[TM] ordered Ti0.5Hf0.5N [R-3m]: average DOS within approximately ±0.2 eV of the Fermi level = 0.395 states/eV per atom, avg. Fermi velocity vF = 6.471 10⁵ m/s
[DFT-r2SCAN] Cu2La2O5 [Pbam], (001) biaxial strain, ε = -1.2%: longest Cu–neighbour distance in the first coordination sphere = 1.962 Å, (001) out-of-plane strain = 0.790 %
[DFT-r2SCAN] Co3Ru [P4/mmm], keeping the MnCo3 lattice: magnetic moment per atom = 1.86 μB/atom
[MACE-MPA-0 (machine-learned potential)] Sn3Cu7Pd2 [Imm2]: enthalpy of formation = -0.13 eV/atom
[HSEsol] PbAg2SiSe2Te2 [C2]: calculated min. direct gap = 1.554 eV
[PBE0@PBE] Rh2O3(II)-type Ga2O3: calculated band-gap energy = 4.87 eV; vs experiment: Ga2O3 (C2/m): band gap = 4.9 eV (bulk)
[rev-vdW-DF2] Pt2HfSe6 [C2/m], keeping the TiPt2Se6 lattice: 589 nm reflectivity = 45.23 %, real part of the complex refractive index at 589 nm = 3.822, extinction coefficient k at 589 nm = 2.159, real part of the complex refractive index at 193 nm = 1.931, extinction coefficient k at 193 nm = 1.918
[PBEsol+DMFT] InFeHf2 [P4/mmm]: largest persistent d-electron local moment in the paramagnet = 0.686 Bohr magnetons, largest instantaneous d-shell moment m_inst = 1.791 Bohr magnetons, quasiparticle mass renormalization = 1.688
[DFT-HSE06] Zn3SnHg2S6 [P1], -2.4% uniaxial strain along [100]: longest Sn–neighbour distance in the first coordination sphere = 2.883 Å, mean ε_trans = 1.017 %
[DFT-r2SCAN] RhCoMnHf [F-43m]: enthalpy of formation = -0.59 eV/atom
[PET-OMat-S (machine-learned potential)] CaTaNbIr3 [I4/mmm]: min. optical phonon freq. at Γ (imag. as negative) = 50.21 1/cm
[TM] FeMn3Nb4 [Pmmm]: magnetic moment per atom = 0.10 μB/atom
[rev-vdW-DF2] ordered AlSnTe0.5Se0.5 [P2/m]: enthalpy of formation = -0.27 eV/atom
[DFT-r2SCAN] Zn2CuAu [Pmmn], (001) biaxial strain, ε = -1.6% (remark: without LO-TO splitting): maximum zone-center phonon frequency (no LO-TO splitting) = 211 1/cm
[MS-B86bl] C6H4Br2O2Se [Pc] (remark: doubtful): me* = 1.18 m_e
[DFT-PBEsol] tetragonal RhTi: V/N = 14.4 Å³ per atom; vs experiment: volume = 14.95 Å³/atom (diffraction)
[r2SCAN+rVV10] cubic double perovskite NbAlSr2O6, (111) in-plane biaxial strain of +2.25%, no out-of-plane cell relaxation (remark: doubtful: the result may have an error that comes from the set-up or the analysis): me* = 1.00 m_e
[DFT-r2SCAN] Ag3Rb3As2 [R-3m]: density = 5.026 g/cm^3, average distance from each atom to its closest neighbor = 2.952 Å, a = 6.192 Å, lattice constant c = 21.78 Å, mean radius of the first coordination shell around the rubidium site = 3.826 Å
[MVS] Sn3PdRh2La2 [Amm2]: calculated band-gap energy = 0.00 eV
[HSE06+D3] Bi3S3O2 [I4/mmm], at 1 GPa: calculated min. direct gap = 0.745 eV
[MACE-MPA-0 (machine-learned potential)] NbGaCa2O6 [I4/m] (remark: without LO-TO splitting): maximum zone-center phonon frequency (no LO-TO splitting) = 788 1/cm
[DFT-HSE06] BiInRbH [R3m]: V/N = 32.6 Å³ per atom
[MACE-MPA-0 (machine-learned potential)] Cu2Au3 [R-3m]: elastic stiffness coefficient c44 = 16.22 GPa, Poisson's ratio (Voigt–Reuss–Hill average) = 0.410, polycrystalline longitudinal elastic wave velocity vl = 3.300 km s⁻¹, transverse acoustic velocity vT in polycrystalline form = 1.288 km s⁻¹, Debye temperature ΘD from the average sound velocity = 172.5 K
[r2SCAN+rVV10] ordered CoGa0.8Al0.2 [P4/mmm]: enthalpy of formation = -0.27 eV/atom
[DFT-PBEsol] Ir3RbO6 [C2/m]: enthalpy of formation = -0.89 eV/atom
[DFT-r2SCAN] MnZr2Mg2 [I4/mmm], -3% [110] uniaxial strain, lateral dimensions fixed: average distance from each atom to its closest neighbor = 2.822 Å, minimum first-shell distance around Zr = 2.655 Å, longest Zr–neighbour distance in the first coordination sphere = 2.709 Å
[optPBE-vdW] Fe3MnHf4 [P4/mmm], at 2 GPa: calculated band-gap energy = 0.00 eV
[DFT-r2SCAN] Zr4HgC2Bi [P-6m2]: enthalpy of formation = -0.77 eV/atom
[DFT-PBEsol] CsGeBiCl6 [P312]: V/N = 35.6 Å³ per atom
[DFT-r2SCAN] Cr3Cu [Cmmm]: calculated band-gap energy = 0.00 eV
[vdW-DF-cx] Cu4HfZrSe6 [Pm], +0.8% uniaxial strain along [010]: calculated min. direct gap = 0.450 eV
[DFT-PBEsol] Cu2PtSc [P4/mmm]: elastic stiffness coefficient c13 = 125.5 GPa, elastic stiffness coefficient c33 = 181.0 GPa, elastic stiffness coefficient c44 = 43.27 GPa, Poisson's ratio (Voigt–Reuss–Hill average) = 0.377, polycrystalline longitudinal elastic wave velocity vl = 4.411 km s⁻¹, transverse acoustic velocity vT in polycrystalline form = 1.962 km s⁻¹